We ran GGA-PBE on Li₄Au₂GePb (#160) and found that its ΔE_f is -0.45 eV per atom.

We ran AM05 on PbSrSn₂Se₆ (#44) and found that its ΔE_f is -0.62 eV per atom.

When LiAsSe₂ (#12) (input structure in space group C2/m) is calculated with r²SCAN (remark: doubtful: it includes the strain energy of another functional's geometry), the ΔE_f is -0.62 eV per atom.

When Hf₂Rh (#140) is calculated with revTPSS (remark: doubtful: it includes the strain energy of another functional's geometry), the ΔE_f is -0.55 eV per atom. As measured, Hf2Rh (Fd-3m) has a formation enthalpy of -201 kJ/mol (give or take 0.016).

When MoRu₂Al (#225) is calculated with BLYP, the ΔE_f is -0.32 eV per atom.

We ran SevenNet-l3i5 (machine-learned potential) on fluorite-type strontium dichloride (#225) (starting from the CaF2 prototype) and found that its ΔE_f is -2.53 eV per atom. Measurements on SrCl2 (Fm-3m) find a formation enthalpy of -828.9 kJ/mol, or -2.864 eV/atom (cubic, 298 K).

When ordered ZrS₀.₅Se₁.₅ (#156) is calculated with r²SCAN (remark: doubtful: it includes the strain energy of another functional's geometry), the ΔE_f is -1.44 eV per atom.

We ran PBE+U on LaFe₃B₄O₁₂ (#5) and found that its ΔE_f is -2.59 eV per atom.

When ReSSe (P-6m2) is calculated with GGA-PBE (remark: doubtful: it includes the strain energy of another functional's geometry), the ΔE_f is -0.15 eV per atom.

When ordered In₀.₄Ga₀.₆Sb (#160) is calculated with GGA-PBEsol, the ΔE_f is -0.09 eV per atom.

We ran GGA-PBEsol on rhombohedral Ba₂BiTaO₆ and found that its ΔE_f is -2.62 eV per atom.

We ran PBE+rVV10L on W₃NbS₇Se (#156) (remark: doubtful: it includes the strain energy of another functional's geometry) and found that its ΔE_f is -0.88 eV per atom.

When La₃YO₆ (#6) is calculated with GGA-PBE, the ΔE_f is -3.46 eV per atom.

When B-tantalum(V) oxide (#15) is calculated with GGA-PBEsol (remark: doubtful: it includes the strain energy of another functional's geometry), the ΔE_f is -2.90 eV per atom. Experimentally, Ta2O5 (phase not stated) has a formation enthalpy of -2040 kJ/mol (298 K).

We ran BLYP on InAuO (#67) and found that its ΔE_f is -0.45 eV per atom.

When Sr₂RuZrO₆ (#87) is calculated with GGA-PBE (remark: doubtful: it includes the strain energy of another functional's geometry), the ΔE_f is -2.54 eV per atom.

When Co₂CuAl (#123) is calculated with PET-OMat-S (machine-learned potential), the ΔE_f is -0.12 eV per atom.

When Ni₃Si₅Bi (#156) is calculated with SevenNet-0 (machine-learned potential), the ΔE_f is -0.29 eV per atom.

We ran LDA on CaTl₂C₂ (#164) (remark: doubtful: it includes the strain energy of another functional's geometry) and found that its ΔE_f is 0.93 eV per atom.

When NbAg (#65) is calculated with GGA-PBEsol, the ΔE_f is 0.23 eV per atom.

When a two-dimensional crystal of W₃Se₅S is calculated with PET-OMat-S (machine-learned potential), the ΔE_f is -0.60 eV per atom.

When ordered BaZr₀.₅Hf₀.₅O₃ (#225) is calculated with LAK (remark: doubtful: it includes the strain energy of another functional's geometry), the ΔE_f is -3.68 eV per atom.

We ran GGA-PBE on SrPd₂As₂ (#129) and found that its ΔE_f is -0.76 eV per atom.

When AuFeF₄ (#140) is calculated with PBE+U, the ΔE_f is -1.76 eV per atom.

We ran LDA on B2NP (Pmm2) (remark: doubtful: it includes the strain energy of another functional's geometry) and found that its ΔE_f is -0.35 eV per atom.

We ran LDA on CuGeSSe (#6) (remark: doubtful: it includes the strain energy of another functional's geometry) and found that its ΔE_f is -0.19 eV per atom.

When Mo₃ReS₈ (#187) is calculated with PBE+D3(BJ), the ΔE_f is -0.85 eV per atom.

We ran vdW-DF on WMoGeSi3 (Amm2) and found that its ΔE_f is -0.06 eV per atom.

When FeCo₂Pt₂ (#139) is calculated with WC (remark: doubtful: it includes the strain energy of another functional's geometry), the ΔE_f is -0.03 eV per atom.

We ran MACE-MPA-0 (machine-learned potential) on LiYCu4 (F-43m) and found that its ΔE_f is -0.19 eV per atom.

We ran PET-OMAD-S (machine-learned potential) on YSc3Ga3N7 (R3m) and found that its ΔE_f is -1.19 eV per atom.

When chalcopyrite CGSe is calculated with GGA-PBEsol (remark: doubtful: it includes the strain energy of another functional's geometry), the ΔE_f is -0.45 eV per atom. When it is measured, the formation enthalpy is -316.6 kJ/mol.